Formula; Space group; System; lab value; Theory; Remark; Volume [Å³/atom]
In5P3Sb2; R3m; -; -; r2SCAN; -; 29.4
NaMgLaAg; F-43m; -; -; r²SCAN+rVV10; -; 26.5
TlCdInI6; P312; -; -; LDA; doubtful: it relaxed to a cell whose proportions differ from the given one's by over 8%; 37.3
V4AuC2S; P-6m2; -; -; LDA; -; 11.3
4Hb-tantalum disulfide; -; ε_biax = -0.5% in the (0001) plane; unstrained TaS2 (Fmm2): volume = 35.06 Å³/atom (diffraction); HSE06+D3(BJ); -; 17.7
HfW2N; Cmmm; -; -; PBEsol; -; 14.4
CaAu2Si2; I4/mmm; -; volume = 18.70 Å³/atom (diffraction); OFR2; -; 18.6
ordered PbSe0.2Te0.8; R3m; -; -; HISS; -; 44.0
Sc4PtAg3; P4/mmm; -; -; r²SCAN+SOC; -; 19.3
Cu2Sb-type MnAlGe; P4/nmm; -2% uniaxial strain along [001]; unstrained MnAlGe (P4/nmm): volume = 15.15 Å³/atom (diffraction); r²SCAN+rVV10; -; 14.6
SrTe2; C2/c; -; -; PBEsol+D3; -; 33.5
KAgZn3S2O2; Cm; -; -; SevenNet-0 (machine-learned potential); -; 17.5
Ta2SbAsO10; P-4; -; -; rMS-RPBEl; -; 13.6
Ni3Al2Si; P4/mmm; -; -; SevenNet-0 (machine-learned potential); -; 11.9
Cu2GeSTe2; Imm2; -; -; r²SCAN+D3(BJ)-ATM+SOC; -; 23.5
KClF; I4/mmm; -; -; PBEsol+D3(BJ); -; 20.5
Ti3N; P6322; -; -; r²SCAN+SOC; -; 13.8
In2Sn2IBr5; Cm; -; -; r²SCAN+SOC; -; 37.4
LaCoH6; R-3m; -; -; LDA; -; 7.8
Heusler ZrRu2Sn; -; -; -; SCAN; -; 16.4
CdSbAs; R3m; -; -; r2SCAN; -; 25.2
Ca2Cu2AsSb; Amm2; -; -; r2SCAN; -; 21.6
BI3; P63/m; at 2 GPa; BI3 (P63/m) at ambient pressure: volume = 38.48 Å³/atom (diffraction); r²SCAN+D4; -; 33.3
α-diplatinum silicide; -; -; volume = 15.49 Å³/atom (diffraction); rev-vdW-DF2; -; 15.6
LiHfRhGe; F-43m; -; -; revPBE0; -; 14.8
V2TaNbC4; Pmmm; -; -; r2SCAN; -; 10.2
Si7C; P-4m2; ε_biax = +1% in the (001) plane; -; optB88-vdW; -; 18.3
MgHg6Se5Te2; R3m; ε_biax = -2.4% in the (0001) plane; -; vdW-DF-cx; -; 30.7
Pt5Sn; P-1; -; -; HSE06; -; 15.9
Ta5Ti3C4; Cm; -; -; MACE-MPA-0 (machine-learned potential); -; 13.6
Ti4N3; Cmmm; [010] axis strained uniaxially by -0.75%; -; PBEsol; -; 10.5
Sr2RhAl; R3m; -; -; PBEsol; -; 32.0